| formula | symmetry | system | method | remark | result | lab value |
|---|---|---|---|---|---|---|
| alpha-CsCl | Pm-3m | - | HSE06@PBE | - | theoretical VBM–CBM gap 6.64 eV | band gap 8.3 eV |
| rhombohedral CuI (copper iodide) | R3m | - | PBE+D3(BJ) | - | average volume per atom 26.5 Å^3/atom | CuI (F-43m): volume 27.74 Å³/atom (diffraction) |
| L12 Au3Pd | Pm-3m | - | DFT (r2SCAN) | - | average band velocity magnitude at E_F 9.069 10⁵ m/s; G_H 25.07 GPa; Hill-averaged Young's modulus 71.46 GPa; C11 179.4 GPa; C12 150.0 GPa; C44 35.84 GPa | - |
| La2GeMoN4 | P-6m2 | - | LAK | doubtful | electronic DOS in a window of about ±0.2 eV centered on the Fermi energy 0.145 states/eV per atom | - |
| Ge | Ia-3 | - | TPSS | - | average volume per atom 21.7 Å^3/atom | Ge (Fd-3m): volume 22.64 Å³/atom (298 K, diffraction) |
| rhombohedral MnCo3 | R-3m | - | DFT (PBEsol) | - | formation energy 0.12 eV/atom | - |
| Al2SeS | - | two-dimensional (2D) nanosheet, same cell size and shape as Ga2SeS | PBE+D3 | - | ionization potential (IP) 5.88 eV | - |
| MgH2 | Pnma | - | DFT (LDA) | doubtful: it includes the strain energy of another functional's geometry | energy relative to the rutile phase 46.92 meV per atom | - |
| Mo2CrN3 | Cmc21 | - | DFT (PBEsol) | - | formation energy -0.59 eV/atom | - |
| tetragonal PbZnTe2 | P-4m2 | - | DFT (r2SCAN) | - | theoretical VBM–CBM gap 0.47 eV | - |
| tetragonal Cu2ZnTiSe4 | I-42m | - | PET-MAD-S 1.6 (machine-learned potential) | - | K_0 68 GPa | - |
| rhombohedral Li2TaNbO6 | R3 | -1.5% equibiaxial strain in (0001) | HSE06@PBE | - | theoretical direct gap E_g,dir 5.508 eV | - |